Calculated properties

Calculations on Na₂Zn₃Te₄ [P4̄3m, no. 215] with PBEsol yield a bulk modulus B of 33 GPa.
With EAM (force field), we obtain for CoPdNi [P3m1, no. 156] a bulk modulus B of 160 GPa.
Calculations on ordered HgTe₀.₇₅Se₀.₂₅ [P4̄3m, no. 215] with LDA yield a bulk modulus B of 49 GPa.
With r2SCAN, we obtain for Pb₃Si₂GeC₆ [P31m, no. 157] a bulk modulus B of 142 GPa.
With PET-MAD-S 1.6 (machine-learned potential), we obtain for ordered Cd₀.₇₅Zn₀.₂₅Se₀.₅Te₀.₅ [Cmm2, no. 35] a bulk modulus B of 44 GPa.
Calculations on YInGe₂O₇ [C2, no. 5] with MACE-MPA-0 (machine-learned potential) yield a bulk modulus B of 120 GPa.
With PBEsol+D3, we obtain for potassium hydride [Fm3̄m, no. 225] a bulk modulus B of 14 GPa. Measurements on KH (Fm-3m) find a bulk modulus of 15.6 GPa (powder, high-pressure X-ray diffraction).
With rigid-ion Morse (force field), we obtain for BaSrZrSnO₆ [I4̄, no. 82] (remark: doubtful) a bulk modulus B of 158 GPa.
Calculations on Li₃AlGa₂O₆ [C2/m, no. 12] with PBEsol yield a bulk modulus B of 138 GPa.
Calculations on ZrTaC₂ [P4/mmm, no. 123] with PBEsol yield a bulk modulus B of 289 GPa.
Calculations on Sn2Si3CGe4 [Cm] with PET-OMat-S (machine-learned potential) yield a bulk modulus B of 67 GPa.
Calculations on ordered InTe₀.₂₅Se₀.₂₅S₀.₅ [Cm, no. 8] with SevenNet-l3i5+D3(BJ) (machine-learned potential) yield a bulk modulus B of 27 GPa.
Calculations on Cs6CuAgO2 [P-6m2] with MACE-MPA-0 (machine-learned potential) yield a bulk modulus B of 7 GPa.
With MACE-MPA-0+D3(BJ) (machine-learned potential), we obtain for In3GaAs3P [Amm2] a bulk modulus B of 60 GPa.
Calculations on InGaSSe [R3m] with PBE+D3(BJ) yield a bulk modulus B of 31 GPa.
Calculations on ordered In₀.₅Ga₀.₅AlO₃ [R3, no. 146] with MACE-MPA-0 (machine-learned potential) yield a bulk modulus B of 192 GPa.
With PBE, we obtain for Si₄Ge₃C [P4̄3m, no. 215] a bulk modulus B of 92 GPa.
Calculations on Ta2MoCo [Fm-3m] with EAM (force field) yield a bulk modulus B of 173 GPa.
Calculations on ordered Ba₀.₅Sr₀.₅Zr₀.₅Ti₀.₅O₃ [F4̄3m, no. 216] with PBE yield a bulk modulus B of 158 GPa.
With PBE, we obtain for Nb₂SC [Imm2, no. 44] a bulk modulus B of 223 GPa.
With PBEsol, we obtain for In₂AlGa₃N₆ [P1, no. 1] a bulk modulus B of 172 GPa.
Calculations on CrCoCu [Imm2] with MACE-MPA-0 (machine-learned potential) (remark: doubtful: it relaxed to a cell whose proportions differ from the given one's by over 8%) yield a bulk modulus B of 152 GPa.
With MACE-MPA-0+D3(BJ) (machine-learned potential), we obtain for LaGe2TaO8 [I-4m2] a bulk modulus B of 181 GPa.
With PET-OMAD-S (machine-learned potential), we obtain for ordered Al₀.₈₇₅In₀.₁₂₅P₀.₃₇₅As₀.₂₅Sb₀.₃₇₅ [Pm, no. 6] a bulk modulus B of 62 GPa.